Computed values

DD-RSH-CAM run on hafnium germanate (space group P2₁2₁2, no. 18) finished: calculated minimum direct energy gap = 6.286 eV
DFT-PBEsol run on Rb2ZrCl2Br4 (space group C2/m) finished: cell volume per atom = 31.6 Å³ per atom
OFR2 run on BaMgSi₃ (space group I-4m2, no. 119) finished: heat of formation = -0.19 eV/atom
hybrid DFT (HSE06) run on wurtzite indium phosphide, uniaxial [11-20] strain of -0.8% finished: lowest ω_opt(Γ) (< 0 if imaginary) = 55.57 1/cm
hybrid DFT (HSE06) run on Ba3ZnN2O (space group P4/mmm) finished: heat of formation = -1.02 eV/atom
hybrid DFT (HSE06) run on KBr2 (space group C2/m), +3% biaxial strain in the (100) plane finished: lowest ω_opt(Γ) (< 0 if imaginary) = 26.83 1/cm
hybrid DFT (HSE06) run on Ba₂ScAgO₄ (space group P4/mmm, no. 123) finished: calculated electronic band gap = 3.22 eV
hybrid DFT (HSE06) run on Au₂In₂BiSb (space group P-4m2, no. 115), biaxially strained by +3% in the (001) plane, cell otherwise fixed finished: density of states within about 0.2 eV of the Fermi energy = 0.337 states/eV per atom, strain energy E_s = 21.20 meV atom⁻¹, average in-plane stress (tensile positive) = 3.940 GPa
DFT-PBEsol run on Mg₂AgAlSe₄ (space group I-42m, no. 121), +2.4% biaxial strain parallel to (001) (remark: without LO-TO splitting) finished: highest-frequency Γ mode without LO–TO splitting = 346 1/cm
DD-RSH-CAM run on rock-salt ZnO (space group Fm-3m) finished: calculated electronic band gap = 3.72 eV; vs measured: ZnO (phase not stated): band gap = 3.4 eV (intrinsic, undoped)
hybrid DFT (HSE06) run on ordered MgTe₀.₅Se₀.₅ (space group P4/mmm, no. 123), superlattice period 3 + 3 finished: calculated electronic band gap = 1.43 eV
rev-vdW-DF2 run on tellurium disulfide (space group P-3m1, no. 164), -1.5% biaxial strain parallel to (0001) finished: strain energy E_s = 3.810 meV atom⁻¹, average in-plane stress (tensile positive) = -1.698 GPa
hybrid DFT (HSE06) run on Fr4CuBr3 (space group Cmmm) finished: lowest ω_opt(Γ) (< 0 if imaginary) = 19.94 1/cm
hybrid DFT (HSE06) run on HfNi₃ (space group Pm-3m, no. 221) finished: heat of formation = -0.46 eV/atom; vs measured: HfNi3 (P63/mmc): formation enthalpy = -200 kJ/mol
DFT (r2SCAN) run on SrSiSO₆ (space group P312, no. 149) finished: static dielectric constant κ = 9.2
PBE0 run on Na2AgCl3 (space group Immm), +2% biaxial strain in the (001) plane (remark: without LO-TO splitting) finished: highest-frequency Γ mode without LO–TO splitting = 168 1/cm
revM11 run on Na₂CaSnBr₆ (space group R3, no. 146) finished: calculated minimum direct energy gap = 8.719 eV
DFT-PBEsol run on ordered In₀.₂Ga₀.₈As (space group I-4, no. 82) finished: heat of formation = -0.29 eV/atom
PET-OMAD-S (machine-learned potential) run on TiAuZnIn (space group F-43m) finished: lowest ω_opt(Γ) (< 0 if imaginary) = 101.8 1/cm
DFT-PBEsol run on Na₃Hg₂In₃Te₈ (space group P-4, no. 81) finished: cell volume per atom = 36.9 Å³ per atom
revTPSS run on L12 TiPd₃ (space group Pm-3m, no. 221), -1% biaxial strain parallel to (001) finished: density of states within about 0.2 eV of the Fermi energy = 0.509 states/eV per atom, average Fermi velocity = 2.209 10⁵ m/s, strain energy E_s = 3.137 meV atom⁻¹, average in-plane stress (tensile positive) = -3.151 GPa
HSE12s run on Fe3InSn2 (space group P6/mmm) (remark: not the ground state) finished: net magnetic moment μ = 1.44 μB per atom
DFT (r2SCAN) run on FePd₇ (space group Fm-3m, no. 225) (remark: without LO-TO splitting) finished: highest-frequency Γ mode without LO–TO splitting = 237 1/cm
hybrid DFT (HSE06) run on YMnFeAl₂C (space group Pmmm, no. 47) (remark: doubtful) finished: cell volume per atom = 15.0 Å³ per atom